Computed values

HSE12 predicts that tetragonal ordered HfAuIn0.5Ga0.5 [P-4m2, no. 115] has a highest zone-centre vibration of the computed cell of 194.0 cm⁻¹ and an energy of mixing from HfAuIn and HfAuGa in the F-43m structure of 12.15 meV/atom.

DFT-PBEsol predicts that cubic ordered Cs0.5Rb0.5VN2 [F-43m, no. 216] (remark: doubtful) has a static permittivity of 64.

Experimentally, unstrained HfGeO4 (I41/a) has a volume of 10.34 Å³/atom (diffraction). SevenNet-l3i5 (machine-learned potential) gives scheelite hafnium germanate (biaxially strained by -1.2% in the (001) plane) a volume of 10 Å³/atom.

DFT-PBEsol predicts that K2NaAgO2 [P-4m2] (remark: doubtful) has a mean electronic relative permittivity of 4.710 and a long-wavelength refractive index (mean over directions) of 2.170.

In the lab, Pt3Zn (Pm-3m) shows a volume of 14.75 Å³/atom (diffraction). optB88-vdW predicts that Pt3Zn [I4/mmm] has a volume of 15 Å³/atom.

DFT-PBEsol gives PbZnSn2Se4 [Pmmm] a volume of 25 Å³/atom.

DFT (r2SCAN) gives orthorhombic Sr2K2AsPO8 [Amm2, no. 38] a static permittivity of 11.

DFT-PBEsol predicts that orthorhombic Zr2PtSi2 [Immm, no. 71] has a volume of 17 Å³/atom.

BLYP gives tetragonal FeMn4Ni4 [I4/mmm, no. 139] (remark: not the ground state; doubtful) a net moment of 0.0 μB/atom.

r2SCAN+rVV10 predicts that tetragonal MgSnGe2O4 [I4mm, no. 107] has an energy of formation of -1.5 eV/atom.

DD-RSH-CAM gives orthorhombic ordered Cs0.5Rb0.5Se [Pmc21, no. 26] a calculated smallest direct gap of 3.273 eV.

DFT-PBEsol predicts that anti-CdI2-type dititanium monoxide [P-3m1, no. 164] (uniaxially strained by -1% along [1-100]) has a lowest optical phonon at the zone centre (negative if imaginary) of 162.6 cm⁻¹.